First-principles data

Calculations on tetragonal Cr2TeO6 (space group P4_2/mnm, no. 136) (spins ferromagnetic) with MS2 yield a net spin moment of 0.7 μB per atom.

With r2SCAN meta-GGA, we obtain for trigonal Al3Co4Nb2 (space group P-3m1, no. 164) an aggregate shear-wave velocity V_S of 3.523 km/s and a Debye temperature derived from elastic moduli of 492.3 K.

Calculations on tetragonal RuHf2 (space group I4/mmm, no. 139) (on the lattice of Nb2Ru) with DFT (PBEsol) yield a mean density of states in a window of roughly ±0.2 eV centred on E_F of 0.796 states/eV per atom and a Fermi-surface average of v_F of 4.113 10⁵ m/s.

With PET-OMat-S (machine-learned potential), we obtain for tetragonal Pd2PtMg (space group P4/mmm, no. 123) a lowest Γ-point phonon frequency excluding acoustic modes (imaginary reported as negative) of 117.5 cm⁻¹.

With r2SCAN+SOC, we obtain for hexagonal NiSrO3 (+2.4% biaxial strain in the (11-20) plane, other dimensions held) (remark: doubtful) an average electron effective mass of 1.47 m_e.

With DFT (PBEsol), we obtain for hexagonal CdCuCe (space group P-62m, no. 189) an a of 7.081 Å, a c-axis lattice parameter of 4.264 Å, a density of 8.505 g/cm³ and an avg. NN distance r_NN of 2.821 Å. When it is measured, a = 7.596, c = 4.116 Å.

With r2SCAN meta-GGA, we obtain for orthorhombic WAs2 (space group Cmc2_1, no. 36) (-0.5% uniaxial strain along [001]) a longest As–X distance (X = first-shell neighbor) of 2.614 Å and an average Poisson strain of 0.126 %.

With rVV10, we obtain for trigonal NbSn2TiTe8 (space group P3m1, no. 156) a mean density of states in a window of roughly ±0.4 eV centred on E_F of 0.697 states/eV per atom, a Hill shear modulus of 12.59 GPa, a Young's modulus E in the Hill approximation of 33.54 GPa, a single-crystal elastic constant C11 of 64.89 GPa, a single-crystal elastic constant C12 of 25.24 GPa and a single-crystal elastic constant C13 of 21.94 GPa.

Calculations on monoclinic ordered Zr0.375Hf0.625Si (space group Pm, no. 6) (on the lattice of Zr3Ti5Si8) with r2SCAN meta-GGA yield a theoretical bandgap of 0.0 eV.

Calculations on hexagonal AlW2HfC2 (space group P6_3/mmc, no. 194) with r2SCAN meta-GGA yield a heat of formation of -0.4 eV per atom.

Calculations on Sr2Ni2Al (space group Immm) with r2SCAN meta-GGA yield a heat of formation of -0.2 eV per atom.

Calculations on orthorhombic Cu2LaAsP (space group Cmmm, no. 65) with r2SCAN meta-GGA yield a heat of formation of -0.8 eV per atom.